YGaO3 (R3c)
functional: DFT-PBEsol
theoretical band gap: 3.79 eV

Ti3Fe3Ir3In2Ga (Imm2)
functional: DFT-PBEsol
formation energy: -0.46 eV per atom

Mg2CdHgZnS5 (Cm)
functional: DFT-HSE06
theoretical smallest direct gap: 2.600 eV

Mg5ZnSSe2Te3 (Pm)
functional: DFT-r2SCAN
formation energy: -1.15 eV per atom

CuPbBi (F-43m)
functional: PET-OMat-S (machine-learned potential)
formation energy: 0.09 eV per atom

thortveitite-type scandium disilicate
functional: DFT-r2SCAN
shear modulus (Hill average): 78.22 GPa
Young's modulus (Hill average): 203.8 GPa
Poisson's ratio (Hill average): 0.303
longitudinal speed of sound in a polycrystal: 9.063 km/s
transverse speed of sound in a polycrystal: 4.819 km/s
elastic Debye temperature: 708.9 K
expt.: Young's modulus 229 GPa (beta (type C), ceramic, 300 K, nanoindentation)

KRbNa2Se2 (P4mm)
functional: TASK
remark: doubtful
hole mass (harmonic mean over directions): 1.646 m_e

Zr2PdCu (P4/mmm)
functional: DFT-HSE06
formation energy: -0.38 eV per atom

Cs5CuO2Te (P4/mmm), at 1 GPa
functional: DFT-HSE06
theoretical smallest direct gap: 1.980 eV

perovskite KZnF3 (Pm-3m), +3% biaxial strain in the (001) plane, other dimensions held
functional: DFT-HSE06
theoretical band gap: 6.00 eV

Ba2LaNbO6 (C2/m), -1% uniaxial strain along [010]
functional: DFT-HSE06
theoretical smallest direct gap: 4.685 eV

Ca4RuIr3Ga2Si2 (Fmm2)
functional: PET-MAD-S 1.6 (machine-learned potential)
volume: 20.7 Å³ per atom

MoAu3 (P63/mmc)
functional: DFT-PBEsol
bulk modulus: 198 GPa

full-Heusler Co2FeAl, -3.6% uniaxial strain along [001], other dimensions held
functional: DFT-r2SCAN
mean distance to the nearest neighbour: 2.421 Å
shortest distance from Al to its first shell of neighbours: 2.421 Å
longest distance from Al to its first shell of neighbours: 2.421 Å

Pd4AuCuSn2 (Amm2)
functional: SevenNet-l3i5 (machine-learned potential)
volume: 16.8 Å³ per atom

K2NaIrH6 (Fm-3m), +0.8% biaxial strain in the (110) plane
functional: DFT-HSE06
theoretical band gap: 3.85 eV